According to SevenNet-l3i5 (machine-learned potential), NdNi3C in Pm-3m (at p = 6 GPa) has an atomic volume of 12.4 A^3/atom.

At the SevenNet-l3i5 (machine-learned potential) level, lacunar spinel Mo4AlS8 in F-43m shows an atomic volume of 18.2 A^3/atom. As measured, it has a volume of 17.65 Å³/atom (diffraction).

At the DFT-PBE level, Nb2S5 in I4/mmm shows an atomic volume of 34.4 A^3/atom.

At the DFT-PBEsol level, RuCo2Si6 in Immm (at p = 10 GPa) shows an atomic volume of 12.6 A^3/atom.

At the DFT-PBE level, RbAsF6 in R-3 (at p = 3 GPa) shows an atomic volume of 15.0 A^3/atom.

According to RPBE, B2 ZrRu has an atomic volume of 17.7 A^3/atom. When it is measured, the volume is 17.16 Å³/atom (diffraction).

According to MACE-MPA-0 (machine-learned potential), 24R-SiC in R3m (-2.4% biaxial strain in the (0001) plane) has an atomic volume of 10.1 A^3/atom. In experiments on unstrained SiC (24-layer polytype, R3m), the volume is 10.37 Å³/atom (diffraction).

According to MACE-MPA-0 (machine-learned potential), CdTe in P6422 has an atomic volume of 32.2 A^3/atom. When CdTe (F-43m) is measured, the volume is 34.01 Å³/atom (diffraction).

At the PW91 level, Li2SnF6 in P-31m (+1% uniaxial strain along [11-20]) shows an atomic volume of 11.6 A^3/atom.

At the DFT-r2SCAN level, AgCu2Ga in P4/mmm (+1% biaxial strain in the (001) plane) shows an atomic volume of 13.8 A^3/atom.

According to DFT-PBE, fluorite CaF2 (under uniaxial strain of +1% in the [001] direction) has an atomic volume of 14.1 A^3/atom. In the lab, unstrained CaF2 (Fm-3m) shows a volume of 13.58 Å³/atom (diffraction).

According to RPBE, fluorite-type PtGa2 in Fm-3m has an atomic volume of 18.6 A^3/atom. Measurements on it find a volume of 17.21 Å³/atom (diffraction).

At the non-SCC DFTB (tight binding) level, β-Si3N4 in P63/m (at 8 GPa) shows an atomic volume of 10.2 A^3/atom. Measurements on Si3N4 (P63/m) at ambient pressure find a volume of 10.39 Å³/atom (200 K, diffraction).

According to DFT-r2SCAN, CuAlTi2O6 in R3 ((0001) biaxial strain, ε = +2.4%) has an atomic volume of 10.1 A^3/atom.

At the DFT-PBE level, K2Na3Ag3Se4 in Cm shows an atomic volume of 29.0 A^3/atom.

According to DFT (LDA), α-Ti has an atomic volume of 16.2 A^3/atom. Measurements on it find a volume of 17.66 Å³/atom (diffraction).

According to DFT-PBEsol, CdSeO3 in Pnma has an atomic volume of 13.4 A^3/atom. Measurements on it find a volume of 13.43 Å³/atom (298 K, diffraction).

At the DFT-PBE level, Cu2Ag4GaSi in R-3m shows an atomic volume of 15.7 A^3/atom.

At the PBE+D3(BJ) level, HfSeS in P-3m1 shows an atomic volume of 23.0 A^3/atom.

At the PET-MAD-S 1.6 (machine-learned potential) level, Hg2AsF in R3m shows an atomic volume of 25.0 A^3/atom.

According to PBE+D3(BJ), VSnS4 in P2/m (remark: not the ground state) has an atomic volume of 19.5 A^3/atom.

At the SevenNet-l3i5 (machine-learned potential) level, Ca2ZrTiO6 in Amm2 (remark: doubtful: it relaxed to a cell whose proportions differ from the given one's by over 8%) shows an atomic volume of 14.2 A^3/atom.

At the MACE-MPA-0 (machine-learned potential) level, Zn5STe4 in R3m shows an atomic volume of 28.0 A^3/atom.

At the DFT-PBEsol level, Sn5Ge3Si4 in P3m1 shows an atomic volume of 26.4 A^3/atom.

According to PBE+D3(BJ), SiTeO4 in Cmmm (at p = 15 GPa) has an atomic volume of 10.6 A^3/atom.

At the DFT-PBE level, Fe3Si in Fm-3m shows an atomic volume of 11.0 A^3/atom. Experiment gives Fe3Si (Fm-3m) a volume of 11.24 Å³/atom (diffraction).

At the DFT-PBEsol level, CrNi4 in I4/m shows an atomic volume of 10.4 A^3/atom.

According to MACE-MPA-0+D3(BJ) (machine-learned potential), HfS2 in P63mc has an atomic volume of 21.8 A^3/atom.

According to DFT (LDA), Sc2InGaO6 in P-3m1 ((0001) biaxial strain, ε = -1%) has an atomic volume of 11.6 A^3/atom.

According to MACE-MPA-0 (machine-learned potential), K2NaMnF6 in I4/mmm ((001) biaxial strain, ε = +1.2%) has an atomic volume of 15.7 A^3/atom.

At the DFT-PBE level, 10H-ZnS in P63mc (at p = 3 GPa) shows an atomic volume of 19.4 A^3/atom. In experiments on ZnS (10-layer polytype, P63mc) at ambient pressure, the volume is 19.76 Å³/atom (diffraction).

At the DFT-r2SCAN level, WMoC in Pnc2 (under uniaxial strain of +2% in the [100] direction) shows an atomic volume of 12.6 A^3/atom.